First-principles data

crystal & space group & system & method & result & experimental value \\
\hline
MgZnTeSe & R3m, No. 160 & - & r2SCAN+rVV10 & formation enthalpy -0.97 eV per atom & - \\
Co3OsO8 & Immm, No. 71 & - & r2SCAN & density ρ 7.54 g cm⁻³; ΔE vs. competing phases 15 meV atom⁻¹; cohesive energy 4.96 eV per atom; N(E_F) 0.23 per eV per atom & - \\
Zr3Al2N & P4132 & - & r2SCAN & computed VBM–CBM gap 0.00 eV & - \\
CdBeTe2 & Pna2_1, No. 33 & N interstitial & r2SCAN+rVV10 & E_bind (single N interstitial) -2.05 eV; relaxation volume of one N interstitial 13.9 Å³; M_tot(host cell + one N atom) − M_tot(host cell) 1 μ_B & - \\
Ag2CdSiSe2S2 & Pc & - & HSE06 & mean atomic volume 24.2 Å3/atom & - \\
Pr17Dy6LuO36 & P1, No. 1 & - & r2SCAN & density ρ 6.76 g cm⁻³; ΔE vs. competing phases 7 meV atom⁻¹ & - \\
BiSc(BO3)2 & R-3, No. 148 & - & r2SCAN+rVV10 & B_0 155 GPa & - \\
Ca16MnSi7O32 & P1 & - & r2SCAN & formation enthalpy -3.23 eV per atom & - \\
TiRuO4 & Cmmm & - & r2SCAN & max. atomic moment 1.05 μ_B; magnetization 0.00 T; absolute value of the spin polarization at E_F 0.00 %; energy of the lowest non-ferromagnetic order relative to the ferromagnetic state -84 meV per magnetic atom & - \\
YGe64 & P-43m, No. 215 & - & r2SCAN & density ρ 5.24 g cm⁻³; ΔE vs. competing phases 65 meV atom⁻¹; cohesive energy 3.85 eV per atom; N(E_F) 0.26 per eV per atom & - \\
beta-arsenic telluride & R-3m, No. 166 & no spin & r2SCAN & density ρ 5.99 g cm⁻³; cohesive energy 2.48 eV per atom & As2Te3 (C2/m): cohesive energy 2.64 eV per atom (heats of formation); As2Te3 (monoclinic, C2/m): density 6.25 g/cm³ \\
Y3GeN2 & P6_3/mmc, No. 194 & - & r2SCAN+rVV10 & modulus of rigidity (G) 84 GPa; Young's modulus of elasticity 206 GPa & - \\
AgAuTe4 & P2/c, No. 13 & (010)-oriented surface & PET-MAD & MLIP molecular adsorption energy of H2O (MLIP-relaxed structures) -0.29 eV & - \\
Bi5Cu4S10 & C2/m, No. 12 & - & r2SCAN+rVV10 & mean atomic volume 21.5 Å3/atom & volume 22.17 Å³/atom (diffraction) \\
LiZn3Ga & Cmcm, No. 63 & - & r2SCAN+rVV10 & mean atomic volume 14.7 Å3/atom & - \\
Mn5Rh & Cmmm, No. 65 & - & r2SCAN & mean atomic volume 14.2 Å3/atom & - \\